{"compound": "scheelite-type barium molybdate", "system": "+3% uniaxial strain along [100]", "method": "HSE", "remark": "doubtful", "electron effective mass m* [mₑ]": 2.12}
{"compound": "orthorhombic silver aluminate", "system": "+1.5% uniaxial strain along [010], other dimensions held", "method": "PET-MAD-S 1.6+D3(BJ) (machine-learned potential)", "E_strained − E_unstrained [meV atom⁻¹]": 1.682, "tension-positive uniaxial stress [GPa]": 2.769}
{"compound": "tetragonal Pb2BiTaO6", "space_group": "No. 123", "system": "at 4 GPa", "method": "r²SCAN", "atomic volume [Å^3/atom]": 14.8}
{"compound": "triclinic Ge2H7N3O2", "space_group": "No. 2", "method": "rVV10", "remark": "without LO-TO splitting", "ω_max(Γ) [cm⁻¹]": 3189}
{"compound": "orthorhombic silver dicyanamide", "space_group": "No. 62", "system": "at 4 GPa", "experiment": "AgC2N3 (Pnma): a = 16.133, b = 3.612, c = 5.983 Å (diffraction, on the paper's own axes)", "method": "r²SCAN", "lattice constant a [Å]": 16.01, "lattice constant b [Å]": 3.234, "lattice parameter c [Å]": 5.791, "calculated density [g/cc]": 3.853, "⟨dNN⟩ [Å]": 1.342, "shortest C–neighbor distance in the first coordination shell [Å]": 1.170}
{"compound": "tetragonal ordered LaNiSn0.5Si0.5C", "space_group": "No. 99", "method": "r²SCAN", "calculated density [g/cc]": 6.657, "⟨dNN⟩ [Å]": 2.202, "lattice constant a [Å]": 3.909, "lattice parameter c [Å]": 9.238, "mean first-shell distance at the C site [Å]": 2.513}
{"compound": "triclinic gallium tantalate", "space_group": "No. 1", "experiment": "GaTaO4 (P2/c): band gap 4.61 eV (powder, diffuse reflectance)", "method": "v2-sregTM", "calculated bandgap energy [eV]": 3.08}
{"compound": "tetragonal YTaGe", "space_group": "No. 139", "method": "r²SCAN", "atomic volume [Å^3/atom]": 21.1}
{"compound": "triclinic Sc2HfZr2Co2", "space_group": "No. 1", "system": "-2% uniaxial strain along [100]", "method": "r²SCAN", "atomic volume [Å^3/atom]": 19.3}
{"compound": "C4H6N4O4", "space_group": "R-3", "system": "at 4 GPa", "method": "rVV10", "calculated bandgap energy [eV]": 2.60}
{"compound": "hexagonal KBaMo6Te6", "space_group": "No. 174", "method": "r²SCAN", "lattice constant a [Å]": 9.709, "lattice parameter c [Å]": 4.595, "calculated density [g/cc]": 6.718, "⟨dNN⟩ [Å]": 2.864}
{"compound": "rhombohedral ordered Mg0.25Hg0.25Zn0.5Te", "space_group": "No. 160", "method": "HSE", "calculated Eg (direct) [eV]": 1.323, "orientationally averaged effective hole mass (harmonic average) [mₑ]": 0.238}
{"compound": "Nb2TiN3", "space_group": "Immm", "system": "+1.5% biaxial strain in the (100) plane", "method": "r²SCAN", "maximum first-shell bond length around niobium [Å]": 2.236, "lattice strain perpendicular to the (100) planes [%]": -1.160}
{"compound": "Ag2CoSiTe4", "space_group": "I-4", "method": "PET-OMat-S (machine-learned potential)", "remark": "not the ground state", "atomic volume [Å^3/atom]": 29.7}
{"compound": "PdAgZnAl", "space_group": "P4/nmm", "method": "HSEsol", "remark": "doubtful: it includes the strain energy of another functional's geometry", "energy difference ΔE with respect to the F-43m ordered configuration [meV atom⁻¹]": -17.71}
{"compound": "ZrTiWTe6", "space_group": "P312", "method": "rev-vdW-DF2", "atomic volume [Å^3/atom]": 26.9}
{"compound": "orthorhombic Ti5Nb", "space_group": "No. 38", "system": "-2% uniaxial strain along [001]", "method": "GGA-PBEsol", "atomic volume [Å^3/atom]": 16.6}
{"compound": "trigonal Pb3ZnTaNbO9", "space_group": "No. 156", "method": "LDA", "remark": "doubtful: it includes the strain energy of another functional's geometry", "heat of formation [eV per atom]": -2.24}
{"compound": "hexagonal CdAg3", "space_group": "No. 194", "method": "vdW-DF", "calculated bandgap energy [eV]": 0.00}
{"compound": "tetragonal MnRu5Ga4", "space_group": "No. 123", "system": "on the lattice of MnCo5Ga4", "method": "HSEsol", "net magnetic moment μ [Bohr magnetons per atom]": 0.20}
{"compound": "tetragonal PbHg4S5", "space_group": "No. 119", "method": "PET-OMat-S (machine-learned potential)", "heat of formation [eV per atom]": -0.16}
{"compound": "CaRuAs", "space_group": "P4/nmm", "system": "on the lattice of BaRuAs", "method": "rVV10+SOC", "D(E) averaged from about 0.2 eV below to about 0.2 eV above EF [states/eV per atom]": 0.674}
{"compound": "tetragonal ordered LaPd2Ga0.5Al1.5", "space_group": "No. 115", "method": "r2SCAN+SOC", "calculated bandgap energy [eV]": 0.00}
{"compound": "ZnGeN2", "space_group": "R-3m", "experiment": "ZnGeN2 (Pna21): volume 11.40 Å³/atom (diffraction)", "method": "TM", "atomic volume [Å^3/atom]": 13.2}